Calculated properties

crystal, space group, case, theory, result, measured
NaLiSnWN4, I-4, -, r2SCAN+rVV10, theoretical density 5.85 g/cm^3; decomposition energy (negative if stable) 107 meV/atom; E_coh 4.65 eV atom⁻¹, -
TiIr2, "Cmcm, #63", -, r2SCAN meta-GGA, formation energy -0.63 eV atom⁻¹, -
Na2La2Cd4As2Se3S2, R3m, (01-18) surface, r2SCAN meta-GGA, γ_surf 0.43 J/m², -
PtTi2O6, "P-31m, #162", -, r2SCAN meta-GGA, formation energy -2.33 eV atom⁻¹, -
stannous sulfide (SnS), "Cc, #9", no spin, r2SCAN+rVV10, formation energy -0.49 eV atom⁻¹, SnS (Pnma): formation enthalpy -23 kcal/mol
LiBeGaAs2, "P-4m2, #115", -, r2SCAN meta-GGA, B0 69 GPa, -
Zr26Ni27Sn26Sb, "F-43m, #216", -, r2SCAN meta-GGA, formation energy -0.71 eV atom⁻¹, -
Ag3Nb4S8, P63mc, -, r2SCAN meta-GGA, shear modulus of elasticity 36 GPa; tensile modulus 95 GPa, -
Ni4Al2Ti9O25, "P2_1/m, #11", -, r2SCAN meta-GGA, B0 189 GPa, -
LiCoO2, Fd-3m, -, r2SCAN meta-GGA, total magnetic moment per atom 0.00 μB per atom, -
Ti4Au4N3, "R-3m, #166", pH: 7, "a Pourbaix diagram (r2SCAN, with tabulated energies of ions and oxides)", "Pourbaix decomposition energy at pH 7 and 1.23 V 2.63 eV atom⁻¹; fraction of atoms, not counting oxygen and hydrogen, that pass into solution or the gas phase at pH 7 and a potential of 1.23 V 27 %; volume ratio of oxygen-containing solid products to the parent phase at pH 7 and 1.23 V 0.9", -
CsNO3, R3m, -, HSEsol, calculated band-gap energy 5.36 eV, -